Formula  Symmetry  Case  experiment  Theory  Remark  Energy of formation [eV per atom]
Cd₃HgS₄  P3m1  -  -  PET-OMAD-S (machine-learned potential)  -  -0.52
NiCu₂  Fm3̄m  -  -  optB86b-vdW  -  0.46
HfZr₂TiO₈  I4̄  -  -  DFT (PBE)  doubtful: it includes the strain energy of another functional's geometry  -3.34
ScFe₅Sn₂C₂  I4/mmm  -  -  DFT (PBE)  not the ground state  0.00
Cd₃SnTe₄  I4/mmm  -  -  PET-OMAD-S (machine-learned potential)  -  -0.28
TiSnSi₂O₈  Pmmm  -  -  DFT (PBE)  -  -2.36
GaNbP2I2  P2/m  -  -  DFT-LDA  doubtful: it includes the strain energy of another functional's geometry  -0.29
Fe3CoPt8  P2/m  -  -  DFT-LDA  not the ground state  -0.13
Ag₈S  Immm  started as Immm  -  rSCAN  doubtful: it includes the strain energy of another functional's geometry  0.15
NaLaZr2O6  P4/mmm  -  -  DFT (PBE)  doubtful: it includes the strain energy of another functional's geometry  -3.17
Ta₂Zr₃CN₄  Amm2  -  -  PET-OMat-S (machine-learned potential)  -  -1.10
Ta₂Si₃C₂Ge₃  R3m  -  -  SCAN  doubtful: it includes the strain energy of another functional's geometry  0.37
TaNbO₄  P4̄2₁m  -  -  DFT (PBE)  -  -2.56
LiTaO3  P4/mbm  -  LiTaO3 (rhombohedral, R3c): formation enthalpy -1416 kJ/mol, or -2.935 eV/atom (powder, 298 K, oxide melt solution calorimetry with thermochemical cycle)  DFT (PBEsol)  -  -2.70
Ni₄HCl  P2/m  -  -  DFT (PBEsol)  doubtful: it includes the strain energy of another functional's geometry  0.19
NbSe₂F  P4/mmm  -  -  DFT-LDA  -  -1.25
IrCoNiAl3  P3m1  -  -  DFT-LDA  -  -0.73
Sc₂InN₃  P3̄m1  -  -  DFT (PBEsol)  doubtful: it includes the strain energy of another functional's geometry  -1.32
SrMgNi  Pnma  -  -  DFT (PBE)  -  -0.06
PbSi₃C₂Ge₂  P3m1  -  -  DFT (PBE)  doubtful: it includes the strain energy of another functional's geometry  0.25
W₂Pt  Fm3̄m  -  -  DFT-LDA  -  0.91
Nd₂HgGeO₆  P4/mmm  -  -  DFT (PBEsol)  -  -1.90
Li₂NbAsO₆  R3  -  -  DFT (PBE)  -  -1.94
VNb₂TaC₄  R3m  -  -  optB88-vdW  doubtful: it includes the strain energy of another functional's geometry  -0.63
WVO₄  Cmmm  -  -  DFT (PBE)  -  -2.15
TaGeSi  Pmc2₁  -  -  DFT (PBE)  doubtful: it includes the strain energy of another functional's geometry  -0.24
Y2ZnZrO6  P21/c  -  -  DFT (PBEsol)  doubtful: it includes the strain energy of another functional's geometry  -3.17
CaNi₄O₆  Cmcm  -  -  PBE+U  -  -1.49
Cd₂Mg₂S₃Te  P3m1  -  -  PET-OMat-S (machine-learned potential)  -  -0.92
In₂GaAlAs₄  Cm  -  -  DFT (r2SCAN)  -  -0.46
Ba2TiSnO6  Pmm2  -  -  DFT (r2SCAN)  doubtful: it includes the strain energy of another functional's geometry  -2.94
TiWCu₂  P4mm  -  -  DFT (PBEsol)  -  0.16